Computed values

## hcp technetium
MS2 results
volume: 14 Å³/atom
experiment: volume = 14.30 Å³/atom (diffraction)

## L21 Co₂TiAl
rev-vdW-DF2 results
volume: 12 Å³/atom

## Ba4Au3Ge20 (Pm-3n)
r2SCAN results
volume: 24 Å³/atom
experiment: volume = 23.32 Å³/atom (diffraction)

## KB3O5 (P21/c)
rVV10 results
volume: 12 Å³/atom

## orthorhombic Li₂Mo₂O₅(SeO₃)₂ (Pmn2₁)
PBE results
volume: 14 Å³/atom

## half-Heusler ZrCoSb
r²SCAN+rVV10 results
volume: 18 Å³/atom

## B2 TiCo (Pm-3m)
HSE06 results
volume: 14 Å³/atom

## B2 YMg
LDA results
volume: 25 Å³/atom
experiment: volume = 27.37 Å³/atom (diffraction)

## chalcopyrite AgAlS2 (I-42d)
r²SCANh results
volume: 21 Å³/atom
experiment: volume = 20.80 Å³/atom (diffraction)

## orthorhombic Th₂Se₅ (Pbcn)
HSE06+D3 results
volume: 23 Å³/atom
experiment: volume = 24.07 Å³/atom (diffraction)

## δ-CsPbI3 (Pnma)
LAK results
volume: 48 Å³/atom
experiment: volume = 44.51 Å³/atom (295 K, diffraction)

## Tl4PbTe3 (I4/mcm)
HSE06 results
volume: 33 Å³/atom
experiment: volume = 31.96 Å³/atom (diffraction)

## CTGS (CTGS)
MS2 results
volume: 12 Å³/atom
experiment: volume = 12.34 Å³/atom (293 K, diffraction)

## spinel MnV₂O₄
revTPSS results
volume: 11 Å³/atom
experiment: volume = 11.04 Å³/atom (diffraction)

## alpha-MgH2 (P42/mnm)
MS2 results
volume: 10 Å³/atom
experiment: volume = 10.27 Å³/atom (diffraction)

## tetragonal thorium oxytelluride (ThOTe) (P4/nmm)
HSE06 results
remark: it relaxed far from the starting structure
volume: 24 Å³/atom
experiment: volume = 21.27 Å³/atom (100 K, diffraction)

## orthorhombic BaHgS₂ (Pmc2₁)
r²SCAN+rVV10 results
volume: 28 Å³/atom
experiment: volume = 27.86 Å³/atom (296 K, diffraction)

## KTaO3 (Pm-3m)
vdW-DF3-opt2 results
volume: 13 Å³/atom
experiment: volume = 12.69 Å³/atom (298 K, diffraction)

## LiOH (P4/nmm)
r²SCAN+D4 results
volume: 9 Å³/atom
experiment: volume = 9.08 Å³/atom (diffraction)

## ScF3 (Pm-3m)
revPBE+D3 results
volume: 17 Å³/atom
experiment: volume = 16.15 Å³/atom (300 K, diffraction)

## B2 NiGa (Pm3̄m)
BLYP results
volume: 13 Å³/atom
experiment: volume = 12.09 Å³/atom (diffraction)

## thiospinel CuV₂S₄
r²SCAN+D4 results
volume: 17 Å³/atom

## triclinic niobium pentabromide (NbBr₅) (P1̄)
rVV10 results
volume: 31 Å³/atom
experiment: volume = 30.28 Å³/atom (215 K, diffraction)

## tetragonal copper iron selenide (CuFeSe₂) (P4̄2m)
BLYP results
volume: 24 Å³/atom
experiment: CuFeSe2 (P-42c): volume = 21.12 Å³/atom (diffraction)

## rocksalt yttrium monosulfide
B3LYP results
volume: 22 Å³/atom
experiment: volume = 20.65 Å³/atom (diffraction)

## TbB4 (P4/mbm)
revPBE results
volume: 10 Å³/atom
experiment: volume = 10.22 Å³/atom (diffraction)

## tetragonal lanthanum oxybromide (LaOBr) (P4/nmm)
PBE0 results
volume: 23 Å³/atom
experiment: volume = 21.07 Å³/atom (diffraction)

## Th2S3 (Pnma)
BLYP results
volume: 25 Å³/atom
experiment: volume = 23.61 Å³/atom (diffraction)

## orthorhombic cesium hydroxide (CsOH) (Cmc2₁)
HSEsol results
volume: 18 Å³/atom

## cubic TmZn (Pm3̄m)
r²SCAN+D4 results
volume: 21 Å³/atom
experiment: volume = 21.70 Å³/atom (diffraction)

## orthorhombic LuCoC₂ (Amm2)
HSE06 results
volume: 11 Å³/atom

## tetragonal Na₂Ti₂Sb₂O (I4/mmm)
MS2 results
volume: 20 Å³/atom
experiment: volume = 20.40 Å³/atom (diffraction)